Computed values

Compound & Symmetry & Case & Method & Volume [Å³/atom] & expt. \\
\hline
Fe$_{2}$Ni & No. 139 & pressure: 1.5 GPa & GGA-PBE & 11.4 & - \\
N$_{2}$SnSr & No. 129 & - & AM05 & 16.9 & - \\
Mo4SSe7 & P3m1 & -3.6% biaxial strain in the (0001) plane & PBE+D3(BJ) & 18.3 & - \\
SiSn & R-3m & +2% biaxial strain in the (11-20) plane & GFN1-xTB (tight binding) & 27.8 & - \\
CrN$_{3}$NbTi & No. 164 & ordering with P$\bar{3}$m1 symmetry, 0% of pairs unlike & PET-OMat-S (machine-learned potential) & 9.8 & - \\
Al$_{8}$Ir$_{2}$NiRh & No. 21 & - & GGA-PBE & 15.8 & - \\
CuAu-I Ga$_{0.5}$Al$_{0.5}$As & - & - & GFN1-xTB (tight binding) & 22.8 & - \\
Ru2CoNiSi8 & C2/m & +1% biaxial strain in the (001) plane & GGA-PBE & 14.2 & - \\
SnS2 & Fd-3m & - & LDA & 22.3 & - \\
LuO$_{7}$ScTi$_{2}$ & No. 15 & - & SevenNet-l3i5 (machine-learned potential) & 13.9 & - \\
ordered chalcopyrite P$_{2}$SnZn & - & - & GGA-PBEsol & 22.3 & - \\
Cd & No. 225 & - & GGA-PBE & 22.5 & Cd (P63/mmc): volume = 21.59 Å³/atom (diffraction) \\
SnGeSe2 & P4/mmm & - & LDA & 23.4 & - \\
PdTe$_{2}$ & No. 164 & pressure: 8 GPa & CHGNet 0.3.0 (machine-learned potential) & 22.9 & PdTe2 (P-3m1) at ambient pressure: volume = 23.90 Å³/atom (113 K, diffraction) \\
TaNbC2 & P4/mmm & - & GGA-PBE & 11.2 & - \\
ordered Hf$_{0.75}$Ti$_{0.25}$N & No. 221 & - & GGA-PBE & 11.3 & - \\
Pb2CdCl6 & I4/mmm & - & LDA & 24.4 & - \\
B$_{2}$O$_{7}$PbSc$_{2}$ & No. 155 & under uniaxial strain of -1% in the [0001] direction & PET-OMAD-S (machine-learned potential) & 16.5 & - \\
PtS$_{2}$ & No. 164 & - & PBE+D3(BJ) & 17.3 & volume = 18.26 Å³/atom (diffraction) \\
hexagonal B$_{2}$Ti & - & - & GGA-PBEsol & 8.4 & volume = 8.59 Å³/atom (diffraction) \\
tetragonal CrCuBaYO5 & No. 99 & - & PET-OMat-S (machine-learned potential) & 13.3 & - \\
AgAl$_{4}$Ni$_{3}$ & No. 65 & +1.5% (001) biaxial strain & CHGNet 0.3.0 (machine-learned potential) & 13.3 & - \\
ordered Ga$_{0.5}$Al$_{0.5}$N & No. 156 & - & GGA-PBEsol & 10.9 & - \\
AgAu$_{2}$CuSn$_{4}$ & No. 10 & - & SevenNet-l3i5 (machine-learned potential) & 22.7 & - \\